## TiVPt14 (Imm2)
DFT-r2SCAN results
cell volume per atom: 15.2 Å^3/atom

## monoclinic C5FeO5 (C2/c, no. 15), at 4 GPa
r2SCAN+D3(BJ) results
cell volume per atom: 12.5 Å^3/atom
expt.: C5FeO5 (C2/c) at ambient pressure: volume = 16.01 Å³/atom (diffraction)

## orthorhombic Pd2SrAsP3 (Imm2, no. 44)
PET-OMat-S (machine-learned potential) results
cell volume per atom: 20.7 Å^3/atom

## hexagonal UO3 (P6/mmm, no. 191)
DFT-PBEsol results
cell volume per atom: 13.4 Å^3/atom
expt.: UO3 (Pm-3m): volume = 17.82 Å³/atom (diffraction)

## orthorhombic PbSi4 (Imm2, no. 44)
DFT-PBEsol results
cell volume per atom: 23.2 Å^3/atom

## rhombohedral Sn5SSe3Te (R3m, no. 160), at 3 GPa
DFT-r2SCAN results
cell volume per atom: 26.2 Å^3/atom

## tetragonal NiCoRu4Ta2 (P4/mmm, no. 123), -2% uniaxial strain along [001]
DFT-r2SCAN results
cell volume per atom: 13.7 Å^3/atom

## trigonal MoTa3N2 (P3m1, no. 156), -1.5% biaxial strain in the (0001) plane
HISS+SOC results
cell volume per atom: 12.8 Å^3/atom

## orthorhombic Fe3Co5 (Pmmm, no. 47)
PET-OMat-S (machine-learned potential) results
cell volume per atom: 11.3 Å^3/atom

## C2F6Hg2O6Se2 (P-1), at 1.5 GPa
optB88-vdW results
cell volume per atom: 14.4 Å^3/atom

## Hf9Pd11 (I4/m)
DFT-r2SCAN results
cell volume per atom: 17.9 Å^3/atom

## tetragonal NiCu3Zr12 (I4/mmm, no. 139)
DFT-PBEsol results
cell volume per atom: 19.4 Å^3/atom

## PbCu2O3 (Pmmn)
DFT-PBEsol results
cell volume per atom: 13.8 Å^3/atom

## tetragonal Zn2Rh4TiGe (P4/mmm, no. 123), P4/mmm order with 67% unlike pairs
SevenNet-l3i5 (machine-learned potential) results
cell volume per atom: 14.0 Å^3/atom

## monoclinic NaP3O8 (C2/m, no. 12), -2% uniaxial strain along [001]
DFT-r2SCAN results
cell volume per atom: 10.7 Å^3/atom

## RuO4 (C2/c)
PET-OMat-S+D3(BJ) (machine-learned potential) results
cell volume per atom: 15.7 Å^3/atom

## orthorhombic AlCuRh (Fmmm, no. 69)
DFT-PBEsol results
cell volume per atom: 15.6 Å^3/atom

## trigonal Sn3Ag3Cu4 (P3m1, no. 156), -1.5% biaxial strain in the (0001) plane
DFT-r2SCAN results
cell volume per atom: 18.5 Å^3/atom

## cubic SnV6Sb (Pm-3, no. 200)
MS-PBEl results
cell volume per atom: 15.0 Å^3/atom

## Ge3Sn2SeTe4 (Imm2)
PET-MAD-S 1.6 (machine-learned potential) results
cell volume per atom: 29.0 Å^3/atom

## alpha-CF4
HSE06+D3 results
remark: doubtful: two programs disagree under rVV10
cell volume per atom: 13.4 Å^3/atom
expt.: volume = 13.32 Å³/atom (diffraction)

## cubic Sn8Pt3Pd (Pm-3m, no. 221)
DFT-r2SCAN results
cell volume per atom: 22.8 Å^3/atom

## monoclinic GaSeBr7 (Pc, no. 7), -1% uniaxial strain along [100]
SevenNet-l3i5+D3(BJ) (machine-learned potential) results
cell volume per atom: 33.5 Å^3/atom
expt.: unstrained GaSeBr7 (Pc): volume = 33.69 Å³/atom (208 K, diffraction)

## monoclinic LiNaCsSb (P21/m, no. 11)
DFT-PBEsol results
cell volume per atom: 37.2 Å^3/atom

## alpha-Mg2C3, at 12 GPa
DFT-HSE06 results
cell volume per atom: 11.3 Å^3/atom

## KCO2H (Cmcm), -1% biaxial strain in the (100) plane
DFT-HSE06 results
cell volume per atom: 14.1 Å^3/atom

## tetragonal ZnPd2Au5 (I4/mmm, no. 139)
DFT-PBEsol results
cell volume per atom: 15.9 Å^3/atom

## tetragonal ZrHfO4 (I41/amd, no. 141)
DFT-PBEsol results
cell volume per atom: 10.7 Å^3/atom

## trigonal AlGa3TeSe3 (P3m1, no. 156), +0.5% biaxial strain in the (0001) plane
CHGNet 0.3.0+D3(BJ) (machine-learned potential) results
cell volume per atom: 25.1 Å^3/atom

## triclinic C5H4N2O3Te2 (P-1, no. 2)
HSE06+D3 results
cell volume per atom: 14.2 Å^3/atom

## orthorhombic NiFe2 (Immm, no. 71), -1% biaxial strain in the (010) plane
DFT-PBEsol results
cell volume per atom: 11.0 Å^3/atom

## monoclinic Cu4PbCaO6 (P21/m, no. 11)
SevenNet-l3i5 (machine-learned potential) results
cell volume per atom: 13.5 Å^3/atom